Task: estimate the PBEsol result for the (11-20) surface of InGaSbBi [R3m] (4.5 Å film).
Answer: mean distance to the closest neighbouring atom 2.697 Å, geometric slab thickness excluding atomic radii 3.219 Å and shortest interatomic distance d_min 2.611 Å

Q: What does LDA give for Mn2SbPSe6 [R3, #146]?
A: The average DOS within approximately ±0.2 eV of the Fermi level is 0.514 states/eV per atom, the DOS spin polarization near E_F is 36.00 % and the largest local spin magnetic moment μ_spin is 3.721 μ_B.

Task: estimate the PBE result for the tetragonal InTe(101) surface (d_slab = 11.1 Å).
Answer: ionisation energy 4.65 eV

Q: What does HSE06 give for an atomically thin sheet of Ga3In3S3Te2Se (remark: doubtful)?
A: The ionisation energy is 6.07 eV.

Q: What does LDA give for the (100) surface of byströmite (MgSb2O6) (d_slab = 4.7 Å)?
A: The EA is 6.59 eV.

Q: What does PBE+D3(BJ) give for an atomically thin sheet of Al2TeSe [R3m, #160] (1 monolayer)?
A: The cleavage energy is 0.29 J/m^2.

Task: estimate the PBEsol+D3 result for an atomically thin sheet of GaInSe2 [Cm, #8] (1 monolayer) (remark: doubtful).
Answer: ionisation energy 5.24 eV

Task: estimate the MACE-MPA-0 (machine-learned potential) result for the IrTe2(010) surface [C2/m, #12] (d_slab = 6.0 Å).
Answer: surface energy σ 0.83 J/m^2

Q: What does PBE give for Ta3Hf3BC5 [Cm, #8]?
A: The average DOS within approximately ±0.4 eV of the Fermi level is 0.264 states/eV per atom.

Task: estimate the r2SCAN result for the AuRbI3(010) surface [C2/m, #12] (d_slab = 11.8 Å).
Answer: EA 5.14 eV

Task: estimate the PBE result for the (001) surface of NiCr2Te4 [C2/m] (11.9 Å film).
Answer: surface energy σ 0.84 J/m^2

Task: estimate the PBE result for the CoPdO2 delafossite(10-10) surface (d_slab = 5.8 Å).
Answer: surface energy σ 1.78 J/m^2

Task: estimate the vdW-DF-cx result for Sn2Si5 [R3m].
Answer: average DOS within approximately ±0.4 eV of the Fermi level 0.065 states/eV per atom

Task: estimate the r2SCAN result for the NbTiSiGe(010) surface [Cm, #8] (d_slab = 5.4 Å).
Answer: workfunction 4.18 eV

Q: What does PBEsol give for the GaCu2ScO4(11-20) surface [P-3m1, #164] (d_slab = 4.6 Å)?
A: The EA is 3.56 eV.

Task: estimate the MACE-MPA-0 (machine-learned potential) result for HfTaSi2 [R-3m].
Answer: C44 115.8 GPa

Q: What does PBEsol give for AuBiTe4 [P2/m]?
A: The theoretical energy gap is 0.00 eV.

Q: What does revPBE give for a neutral selenium-site vacancy (VSe) (site 2 of 3) in a sheet of Mo3SSe3Te2 (simulation box of 27 atoms) (remark: doubtful)?
A: The ionisation energy is 5.03 eV.

Q: What does HSE06 give for Sn4S5Se3 [Pm]?
A: The theoretical energy gap is 1.48 eV.
Measurements on SnS1.25Se0.75 (alloy, P-3m1) find an optical gap of 1.71 eV (300 K, piezoreflectance).

Q: What does PBEsol give for a neutral In interstitial in InAs [P3m1] (36-atom cell)?
A: The theoretical energy gap between occupied and unoccupied states is 0.000 eV.

Task: estimate the LDA result for a neutral carbon-site vacancy (VC) in Ge2SiC [Pmn21, #31] (32-atom supercell, referenced to the pure elements) (remark: doubtful: it includes the strain energy of another functional's geometry).
Answer: energy of formation 1.53 eV

Task: estimate the RPBE result for FeTa3 [Fm-3m, #225] (remark: doubtful).
Answer: mixing energy relative to Ta and Fe in the Im-3m structure 30.24 meV/atom

Task: estimate the HSE06 result for a sheet of InTaS2Se2 [Pm] (1 layer).
Answer: theoretical energy gap 0.83 eV

Q: What does PBE give for InAlSc2N4 [Pmm2, #25]?
A: The effective mass of electrons is 0.54 m_0.